Comparing methods with experiment: lattice constant c

tetragonal AgInS2: calculated: PBEsol 11.34 Å; HSE06 11.35 Å; LDA 11.25 Å | experiment: 11.203 Å (chalcopyrite)
SrPtGe3 (I4mm): calculated: PBEsol 10.08 Å; r2SCAN 10.11 Å | experiment: 10.136 Å (BaNiSn3 type, powder, X-ray Rietveld refinement)
MgPbF6 (R-3): calculated: r2SCAN 14.16 Å | experiment: 13.96 Å (LiSbF6 type, 298 K)
Fe2Ge (P63/mmc): calculated: PBEsol 4.91 Å | experiment: 5.038 Å (B8_2); 5.02 Å (NiAs type, composition may deviate from nominal)
Li2Pt (P6/mmm): calculated: PBEsol 2.647 Å | experiment: 2.655 Å (diffraction); 2.661 Å (diffraction); 2.663 Å (powder X-ray diffraction)
NdTiGe (P4/nmm): calculated: PBEsol 7.801 Å | experiment: 7.857 Å (powder X-ray diffraction); 7.836 Å (diffraction)
SrAg2Sn2 (I4/mmm): calculated: r2SCAN 11.56 Å; PBEsol 11.47 Å; LDA 11.26 Å | experiment: 11.73 Å (diffraction)
PbFCl-type PrOCl (P4/nmm): calculated: PBE 6.899 Å | experiment: 6.802 Å (PbFCl type, 298 K)
CePtSi (I41md): calculated: PBEsol 14.64 Å; r2SCAN 14.65 Å | experiment: 14.484 Å (LaPtSi type)
tetragonal YOF (P4/nmm): calculated: r2SCAN 5.45 Å; HSE06 5.455 Å; PBEsol 5.422 Å | experiment: 5.431 Å (tetragonal, single crystal); 5.43 Å (γ, tetragonal PbFCl type); 5.47 Å (γ, PbFCl type); 5.442 Å (α, tetragonal)
YbNi2P2 (I4/mmm): calculated: r2SCAN 9.327 Å | experiment: 9.325 Å
beta-Hg (I4/mmm): calculated: PBEsol 3.329 Å | experiment: 2.825 Å (β, body-centred tetragonal)
ilmenite-type MgGeO3: calculated: PBE 13.93 Å; PBEsol 13.76 Å; r2SCAN 13.73 Å | experiment: 13.723 Å (ilmenite, 40 K, X-ray powder diffraction); 13.734 Å (ilmenite type, high-pressure phase); 13.741 Å (298 K, X-ray powder diffraction); 13.76 Å (ilmenite)
hexagonal antiperovskite Ba3NBi: calculated: PBE 6.8 Å; PBEsol 6.652 Å; HSE06 6.707 Å | experiment: 6.679 Å (2H, BaNiO3 type); 6.681 Å (Guinier powder XRD)
Ca3Cu2O4Cl2 (I4/mmm): calculated: r2SCAN+D3(BJ) 21.06 Å; r2SCAN 21.44 Å; PBE 21.94 Å | experiment: 21.349 Å (powder X-ray diffraction); 21.364 Å (powder)
SrRu2P2 (I4/mmm): calculated: r2SCAN 11.34 Å; PBEsol 10.95 Å | experiment: 11.135 Å (diffraction)